First-principles data

the Pr-Y-Al compound PrYAl4 in F-43m, No. 216 was studied in MACE-MPA-0 (machine-learned potential), where its volume per atom equals 21.2 A^3/atom.

Within r²SCAN, Cd3Hg2S3Se2 in R3m, No. 160 ((0001) in-plane biaxial strain of -1.5%) is found to have a lowest Γ-point phonon frequency excluding acoustic modes (imaginary reported as negative) of 15.22 cm⁻¹.

In2GaSe2S in Cm (+0.8% biaxial strain in the (100) plane) was studied in PBE+D3(BJ), where its volume per atom equals 27.0 A^3/atom.

rhombohedral KNbO3 (starting from the R3c structure) was studied in r2SCAN+D3(BJ)-ATM, where its energy per atom referenced to the R3m structure equals 0.00 meV per atom.

Within SevenNet-0 (machine-learned potential), ordered Mg0.5Zn0.5O in Cm, No. 8 (ordered Cm structure with 56% unlike-atom pairs) is found to have an E_form of -2.07 eV atom⁻¹.

Within LDA, PbGeO2 in P4mm, No. 99 is found to have a direction-averaged hole mass mh (harmonic mean) of 1.099 m_e.

AlB4N4P in Cm, No. 8 was studied in LDA, where its theoretical bandgap equals 0.44 eV.

Within PET-MAD-S 1.6 (machine-learned potential), Sc2In3GaN6 (scandium indium gallium nitride) in Cm, No. 8 ((001) in-plane biaxial strain of -1.2%) is found to have a volume per atom of 11.5 A^3/atom.

Pt2Mo-type VNi2 (uniaxially strained by +1% along [100]) was studied in PBEsol, where its volume per atom equals 11.0 A^3/atom. As measured, unstrained VNi2 (Immm) has a volume of 11.57 Å³/atom (diffraction).

Within rev-vdW-DF2, Ge2As2Te5 in P-3m1 (-3% biaxial strain in the (0001) plane, other dimensions held) is found to have an average nearest-neighbor distance ⟨dNN⟩ of 2.869 angstrom, a distance from tellurium to the closest atom in its first coordination shell of 2.822 angstrom and a longest Te–neighbour distance in the first coordination sphere of 2.980 angstrom.

Within PBEsol, TiS (titanium sulfide) in R-3m, No. 166 is found to have a DOS within ~0.2 eV of EF of 0.811 states/eV per atom.

Within LDA, AlP (aluminum phosphide) in P-6m2, No. 187 is found to have an E_form of -0.14 eV atom⁻¹. Experiment gives AlP (F-43m) a formation enthalpy of -166.5 kJ/mol (single crystal, 298 K).